DFT results

| crystal | space group | case | measured | functional | remark | result |
|---|---|---|---|---|---|---|
| ZnSnO$_{2}$ | Pm, monoclinic | - | - | rev-vdW-DF2 | - | minimum first-shell distance around O 1.913 Å; maximum first-shell bond length around oxygen 2.137 Å |
| Sn$_{4}$ZnS$_{5}$ | I4/mmm, tetragonal | - | - | GGA-PBE | doubtful: the gap is so narrow that the bands may be inverted | hole conductivity effective mass (directional harmonic mean) 0.236 m0 |
| manganese telluride (MnTe) | P6$_{3}$/mmc, hexagonal | +2% equibiaxial strain in (0001), other strain components zero | MnTe (P63/mmc): ordered moment 4.62 μB (for Mn, at 2 K, by neutron diffraction, on a single crystal) | GGA-PBEsol | - | avg. Fermi velocity v$_{F}$ 3.248 10⁵ m/s; maximum site-projected spin moment 3.697 μB; elastic strain energy 3.518 meV atom⁻¹; average in-plane normal stress (+ tensile, − compressive) 1.773 GPa |
| wurtzite SiGe | P6$_{3}$mc, hexagonal | - | - | GGA-PBEsol | - | elastic-constant Debye temperature T$_{D}$ 451.5 K |
| ScInN2 | P3m1 | - | - | revPBE+D3(BJ)-ATM | without LO-TO splitting | highest-frequency Γ mode without LO–TO splitting 565 cm^-1 |
| InScO$_{3}$ | R32, rhombohedral | +1% biaxial strain parallel to (0001) | - | r²SCAN | - | lattice parameter a 5.478 Å; unit cell dimension c 14.39 Å; calculated density 5.538 g/cc; nearest-neighbor distance averaged over all atoms 2.113 Å; minimum first-shell distance around O 2.091 Å; maximum first-shell bond length around oxygen 2.279 Å |
| Al$_{2}$PSb | P3m1, trigonal | - | - | GGA-PBEsol | - | frequency of the lowest Γ-point optical mode (negative values denote imaginary frequencies) 63.63 cm^-1 |
| alpha-gallium oxide | R$\bar{3}$c, rhombohedral | - | a = 4.983, c = 13.423 Å (α, corundum), density 6.4666 g/cm³ (α, corundum) | GGA-PBEsol | - | lattice parameter a 5.005 Å; unit cell dimension c 13.45 Å; calculated density 6.400 g/cc; nearest-neighbor distance averaged over all atoms 1.932 Å; minimum first-shell distance around Ga 1.932 Å; maximum first-shell bond length around gallium 2.078 Å |
| Sn$_{4}$HgNi | P4/mmm, tetragonal | pressurized to 6 GPa | - | GGA-PBE | - | D(E) averaged from about 0.2 eV below to about 0.2 eV above E$_{F}$ 0.532 states/eV per atom |
| Cu$_{3}$Mn | Cmmm, orthorhombic | -1.5% uniaxial strain parallel to [010] | - | GGA-PBE | not the ground state | D(E) averaged from about 0.2 eV below to about 0.2 eV above E$_{F}$ 0.457 states/eV per atom; avg. Fermi velocity v$_{F}$ 4.472 10⁵ m/s; spin polarization around the Fermi energy -36.83 %; maximum site-projected spin moment 3.372 μB |
| strontium titanate (SrTiO$_{3}$) | P6$_{3}$/mmc, hexagonal | - | SrTiO3 (isometric, Pm-3m): density 5.13 g/cm³ (single crystal) | r²SCAN | - | lattice parameter a 5.576 Å; unit cell dimension c 13.74 Å; calculated density 4.940 g/cc; nearest-neighbor distance averaged over all atoms 2.084 Å; minimum first-shell distance around Sr 2.644 Å; maximum first-shell bond length around strontium 2.804 Å |
| BaTiO3 | Amm2 | -2.4% biaxial strain in the (001) plane | unstrained BaTiO3 (P4mm): smallest direct gap 3.05 eV (298 K, optical absorption) | LDA | - | calculated E$_{g}$^dir 2.289 eV |